With DFT (PBEsol), we obtain for the (100) surface of costibite CoSbS (Pmn21) (8.9 Å film) a calculated E_gap of 0.00 eV. When bulk CoSbS (Pbca) is measured, the band gap is 0.69 eV (polycrystal, Arrhenius slope of the intrinsic resistivity above 700 K). With MS2, we obtain for LaPd2Sb2 (P4/nmm) a density of states within about 0.4 eV of the Fermi energy of 0.384 states/eV per atom. Calculations on NbWSe2Te2 (#187) with rev-vdW-DF2 (remark: doubtful) yield a density of states within about 0.4 eV of the Fermi energy of 0.500 states/eV per atom. With DFT (PBE), we obtain for a (11-20)-oriented surface of CdSnSb2 (#160) (9.4 Å slab) a surface formation energy of 0.32 J/m². Calculations on HfZr2CN2 (#107) with DFT (PBE) yield a single-crystal elastic constant C33 of 505.2 GPa and a single-crystal elastic constant C44 of 152.9 GPa. With DFT (PBE), we obtain for Sn substituting for Si in fluorite-type CoSi2 (Fm-3m) (1 in 16) (remark: doubtful: it includes the strain energy of another functional's geometry) a substitution energy E_sub of 2.11 eV. Calculations on a 2D sheet of monoclinic gallium monotelluride (#12) (2L) with HSE06@PBE (remark: doubtful: the k-mesh, or the interpolation on it, may be too coarse) yield a VBM depth below vacuum of 5.13 eV. Experimentally, GaTe (C2/m) has an ionisation energy of 4.95 eV. With DFT (PBEsol), we obtain for a (001)-oriented surface of PdNiSi2 (#11) (11.7 Å slab) a density of states within about 0.2 eV of the Fermi energy of 0.408 states/eV per atom. Calculations on CdMnSe2 (#8) with r2SCAN meta-GGA yield a maximum atom-resolved spin moment of 4.305 μB. With r2SCAN meta-GGA, we obtain for a (100)-oriented surface of TiNiGe2 (#31) (7.7 Å slab) an electron work function of 4.42 eV. With DFT-LDA, we obtain for an Al substitutional on Si in willemite-II trisilicon tetranitride (16.7% Al doping) (remark: doubtful) a net μ_spin per cell of 0.155 μB and a maximum atom-resolved spin moment of 0.024 μB. With DFT (PBE), we obtain for a P substitutional on C (site 2 of 5) in Ta2Si3C5 (#8) (1 of 15 replaced) a substitution energy E_sub of -0.56 eV. Calculations on a neutral Ge interstitial in R8 germanium (cell size N_atoms = 32) with r2SCAN meta-GGA yield a density of states within about 0.4 eV of the Fermi energy of 0.233 states/eV per atom. Calculations on ordered NaTa0.5Nb0.5O3 (#5) with DFT (PBE) yield a formation energy from the elements of -2.56 eV/atom. With DFT (PBE), we obtain for a Zn substitutional on Fe in calcite-type iron(III) borate (1 of 8 replaced) a unit-cell edge length a of 4.658 Å, a c of 14.67 Å, a mean dopant-site bond length (CN = 6) of 2.129 Å and an atomic volume change ΔΩ/Ω_0 of 0.087 %. With PET-OMat-S (machine-learned potential), we obtain for YScAlN3 (#156) (remark: without LO-TO splitting) a maximum zone-center phonon frequency (no LO-TO splitting) of 649 1/cm. Calculations on a neutral Ge antisite on the Pd site in PdGa2Al2Ge (#160) (cell size N_atoms = 24) with DFT (PBEsol) yield a density of states within about 0.4 eV of the Fermi energy of 0.322 states/eV per atom. Calculations on a Cd substitutional on Al in LaYAl2O6 (#155) (1 of 8 replaced) with r²SCAN+rVV10 yield a substitution energy E_sub of 8.61 eV. With DFT (PBE), we obtain for a (100)-oriented surface of Ge5Si (#119) (8.1 Å thick hydrogen-passivated film) a calculated E_gap of 1.03 eV. Calculations on a 2D sheet of ordered In0.5Ga0.5Se (#164) (3L) with PBEsol+D3(BJ) yield a m_e* of 0.13 m_e. With r2SCAN meta-GGA, we obtain for a (100)-oriented surface of ordered AlP0.8As0.2 (#44) (5.8 Å slab) a calculated E_gap of 0.66 eV. Calculations on a (10-10)-oriented surface of wurtzite indium mononitride (15.3 Å slab) with DFT (PBE) yield a VBM depth below vacuum of 4.99 eV. With DFT (PBEsol), we obtain for nickel monoxide (#131) a calculated E_gap of 0.00 eV. In experiments on NiO (rocksalt (cubic), Fm-3m), the band gap is 4.3 eV. Calculations on a (110)-oriented surface of 3C-gallium monophosphide (7.8 Å slab) with HSE06@PBE yield a calculated E_gap of 1.95 eV. Measurements on bulk GaP (zincblende, F-43m) find a band gap of 2.25 eV (indirect). With DFT (PBEsol), we obtain for a (001) film of HfO2 (about 10 Å thick, with Se for the outermost O) a CBM depth below vacuum of 4.12 eV. With DFT (PBEsol), we obtain for ordered GeSe0.5S1.5 (#5) an average volume per atom of 24.3 Å³/atom. Calculations on a (11-20)-oriented surface of MnNiSeTe (#156) (7.8 Å slab) with r2SCAN meta-GGA (remark: doubtful) yield a net magnetic moment μ of 0.76 Bohr magnetons per atom. With DFT (PBE), we obtain for a (11-20)-oriented surface of ordered PbSe0.5Te0.5 (#166) (6.7 Å slab) an electron work function of 4.38 eV. Calculations on the (001) surface of FeB (Pnma) (5.9 Å film) with DFT (PBE) yield a density of states within about 0.2 eV of the Fermi energy of 0.598 states/eV per atom, a near-E_F spin polarization of -50.26 % and a maximum atom-resolved spin moment of 1.963 μB. Calculations on a (010)-oriented surface of InGa2PSb2 (#44) (6.4 Å slab) with HSE06 hybrid DFT (remark: doubtful: the step to a band edge, which was taken from another method's bands, may not hold here) yield an electron work function of 4.66 eV. With PBE0@PBE, we obtain for a 2D sheet of α-plumbous oxide (3L) a calculated E_gap of 3.19 eV. Experiment gives bulk PbO (litharge (α, tetragonal), P4/nmm) a band gap of 1.9 eV. Calculations on a (110)-oriented surface of Pb2OFCl (#67) (10.6 Å slab) with DFT (PBE) yield a VBM depth below vacuum of 5.64 eV.